Computed values

Calculations on Be3 Mg1 S3 Se1 (space group P3m1, #156) with DFT (PBEsol) yield a volume of 17 Å3/atom. With MACE-MPA-0 (machine-learned potential), we obtain for TiPt3 intermetallic (space group I4/mmm, #139) a softest optical mode frequency at q = 0 (negative if unstable) of 85.84 cm^-1. Calculations on Cu4 Ge1 S6 Sn1 (space group Cm, #8) with HSEsol yield a theoretical min. direct gap of 0.557 eV. Calculations on FrLuSe2 (space group R-3m) (+1.6% biaxial strain in the (10-10) plane) with r2SCAN+SOC yield a ΔE vs. the undeformed cell of 4.191 meV per atom and a mean biaxial stress (tension positive) of 1.283 GPa. With CAM-B3LYP, we obtain for Sc4La3BiO12 (scandium lanthanum bismuth oxide) (space group P1, #1) (under biaxial strain of -2% in the (001) plane) a theoretical E_gap of 7.6 eV. With hybrid DFT (HSE06), we obtain for MnPtO3 (space group R-3) a magnetization M of 0.0 μ_B/atom. With MACE-MPA-0 (machine-learned potential), we obtain for VNbC2 (vanadium niobium carbide) (space group P-6m2, #187) a shear modulus (VRH average) of 54.16 GPa, an E_VRH of 149.5 GPa, an elastic stiffness c11 of 248.4 GPa, an elastic stiffness c12 of 221.0 GPa, an elastic stiffness c13 of 108.1 GPa and an elastic stiffness c33 of 518.4 GPa. Calculations on C3 Nb1 Si3 Sn1 (space group Pm, #6) with DFT (r2SCAN) yield a softest optical mode frequency at q = 0 (negative if unstable) of 114.8 cm^-1. With PBEsol+D3(BJ), we obtain for spinel magnesium indium oxide (space group Fd-3m, #227) a theoretical E_gap of 2.0 eV. Calculations on Mo6CuAl intermetallic (space group Pm-3, #200) with hybrid DFT (HSE06) yield a volume of 15 Å3/atom. Calculations on As2 Ba1 O11 V2 (space group R-3m, #166) with DFT (r2SCAN) (remark: without LO-TO splitting) yield a highest optical phonon frequency at Γ of 989 cm^-1. Calculations on BaAu2GaGe (space group I-4m2) (-2.25% biaxial strain in the (110) plane, other dimensions held) with hybrid DFT (HSE06) yield a softest optical mode frequency at q = 0 (negative if unstable) of 56.57 cm^-1. Calculations on Li2CuSb (lithium copper antimonide) (space group F-43m, #216) with DFT-LDA yield a volume of 15 Å3/atom. Calculations on PtGe2 (platinum digermanide) (space group Pnnm, #58) (under biaxial strain of +2% in the (001) plane) with r2SCAN+SOC yield a density of states N(E) averaged over approximately EF ± 0.2 eV of 0.349 states/eV per atom. With DFT (PBEsol), we obtain for Ca2 Ge3 Si1 Zn4 (space group Amm2, #38) (remark: doubtful: it relaxed to a cell whose proportions differ from the given one's by over 8%) a formation energy per atom of -0.3 eV/atom. With PET-OMat-S (machine-learned potential), we obtain for W2Ta intermetallic (space group Cmmm, #65) a softest optical mode frequency at q = 0 (negative if unstable) of 116.2 cm^-1. With DFT (PBEsol), we obtain for Hf2CrN3 (hafnium chromium nitride) (space group Immm, #71) (under biaxial strain of +1.5% in the (001) plane) a density of states N(E) averaged over approximately EF ± 0.2 eV of 0.297 states/eV per atom, a spin polarization near the Fermi level of -25.90 %, a highest spin moment of any atom of 2.200 μB, a ΔE vs. the undeformed cell of 7.090 meV per atom and a mean biaxial stress (tension positive) of 7.074 GPa. In the lab, GaP (wurtzite, P63mc) shows a band gap of 2.13 eV (nanostructure, 4 K). Calculations on wurtzite gallium phosphide (space group P6_3mc, #186) (+1.6% [11-20] uniaxial strain) with hybrid DFT (HSE06) yield a theoretical min. direct gap of 2.028 eV. With DFT-LDA, we obtain for La2CuAl7 intermetallic (space group P4mm, #99) (remark: doubtful: the average over energy may be far from the value at the Fermi level itself, and can even change the other way) a density of states N(E) averaged over approximately EF ± 0.2 eV of 0.388 states/eV per atom. With DFT-LDA, we obtain for Ca3LaFe4C4 (calcium lanthanum iron carbide) (space group I4mm, #107) a formation energy per atom of -0.2 eV/atom. With DFT (r2SCAN), we obtain for Al1 K1 Se1 Te1 (space group I2_12_12_1, #24) (+3.6% [010] uniaxial strain) a static relative permittivity of 9. Calculations on NbIrCo (space group P63/mmc) (+3.6% uniaxial strain along [11-20]) with DFT (PBEsol) yield a volume of 14 Å3/atom. With r2SCAN+SOC, we obtain for Rh2Sn3Pb (space group Fmm2) (at 12 GPa) a volume of 19 Å3/atom. Calculations on chalcopyrite cadmium silicon phosphide (+1.5% [100] uniaxial strain) with DFT-LDA yield a ΔE vs. the undeformed cell of 1.133 meV per atom and a σ (uniaxial, tension positive) of 1.246 GPa.